DFT results

Sn2Si [C2/m]
functional: HSE06
volume: 29.3 Å3/atom

Hf-Mo compound Hf<sub>2</sub>Mo [Cmcm, #63], -1% uniaxial deformation along [010]
functional: r²SCAN
unit-cell edge length a: 3.395 Å
cell parameter along the b axis: 14.08 Å
c-axis length: 4.940 Å
mass density: 12.74 g/cm^3
average nearest-neighbor distance ⟨d<sub>NN</sub>⟩: 2.716 Å
minimum first-shell distance around Mo: 2.698 Å

Al<sub>4</sub>C<sub>2</sub>SSe [I-4, #82]
functional: LDA
calculated direct gap E<sub>g</sub>,dir: 1.343 eV

WNb4 [C2/m]
functional: PET-OMAD-S (machine-learned potential)
volume: 17.1 Å3/atom

HOF [P212121]
functional: PET-OMat-S+D3(BJ) (machine-learned potential)
remark: without LO-TO splitting
maximum zone-center phonon frequency (no LO-TO splitting): 3151 cm^-1

Sc<sub>4</sub>InGeC<sub>2</sub> [P-6m2, #187]
functional: HSE06
volume: 17.6 Å3/atom

Rb<sub>2</sub>ZrClI<sub>5</sub> [I4mm, #107]
functional: LDA
volume: 37.1 Å3/atom

Zr2SSeTe2 [P3m1, #156]
functional: r2SCAN+D3(BJ)
wavenumber of the lowest-lying optical phonon at the Brillouin zone centre (negative if imaginary): 16.03 cm^-1

YMo2B6 [P6/mmm]
functional: MACE-MPA-0 (machine-learned potential)
B<sub>0</sub>: 231 GPa

Ru-Pt compound RuPt [P4/nmm, #129]
functional: MS-PBEl
volume: 14.2 Å3/atom

BaRuAs [P4/nmm]
functional: PET-OMat-S (machine-learned potential)
volume: 29.6 Å3/atom

V-Mn-Ru compound VMnRu<sub>2</sub> [P4/mmm, #123]
functional: optB88-vdW+SOC
near-Fermi-level density of states (DOS, window half-width ≈ 0.2 eV): 0.726 states/eV per atom
maximum spin magnetic moment on a single atom: 3.077 μ_B
maximum absolute site-resolved orbital moment m<sub>orb</sub>: 0.032 μ_B

RbLiPtF6 [P312]
functional: SevenNet-0 (machine-learned potential)
volume: 17.1 Å3/atom

Ir-Ni compound Ir<sub>3</sub>Ni<sub>2</sub> [C2/m, #12]
functional: PET-OMat-S (machine-learned potential)
B<sub>0</sub>: 272 GPa

magnesium cadmium mercury selenide (MgCdHg<sub>2</sub>Se<sub>4</sub>) [Pm, #6]
functional: LDA
formation enthalpy: -0.52 eV/atom

tin cadmium selenide (SnCd<sub>4</sub>Se<sub>5</sub>) [I-4, #82], under biaxial strain of +1% in the (001) plane
functional: r²SCAN
calculated band gap E<sub>g</sub>: 1.54 eV

CsHS [P2<sub>1</sub>/m, #11]
functional: SG4
volume: 30.3 Å3/atom

Ba<sub>2</sub>InO<sub>3</sub>Br [P4/nmm, #129]
functional: r2SCAN+D3(BJ)
volume: 19.9 Å3/atom

Mn-Ga-Al compound Mn<sub>3</sub>Ga<sub>2</sub>Al [Cmmm, #65]
functional: PET-OMat-S (machine-learned potential)
formation enthalpy: -0.20 eV/atom

lanthanum bismuth aluminum oxide (LaBiAl<sub>2</sub>O<sub>6</sub>) [R3, #146]
functional: PBEsol
orientationally averaged effective hole mass (harmonic average): 2.022 m_e
VRH shear modulus G: 105.8 GPa
isotropic Young's modulus in the Voigt–Reuss–Hill (VRH) scheme: 263.4 GPa
c<sub>11</sub>: 340.8 GPa
c<sub>12</sub>: 121.5 GPa

Zr-Au-Ag compound Zr<sub>2</sub>AuAg [Cmmm, #65], constrained to the Zr<sub>2</sub>AuZn lattice
functional: HSE03
calculated band gap E<sub>g</sub>: 0.00 eV

AgCu5 [P4/mmm], at 5 GPa
functional: HISS
wavenumber of the lowest-lying optical phonon at the Brillouin zone centre (negative if imaginary): 79.83 cm^-1

indium copper antimonide (InCuSb) [F-43m, #216]
functional: LDA (VWN)
remark: doubtful
near-Fermi-level density of states (DOS, window half-width ≈ 0.2 eV): 0.456 states/eV per atom
average v<sub>F</sub>: 9.604 10⁵ m/s

strontium gold germanide (SrAu<sub>2</sub>Ge<sub>2</sub>) [I4/mmm, #139]
functional: optPBE-vdW
volume: 23.1 Å3/atom
measured: volume 21.05 Å³/atom (diffraction)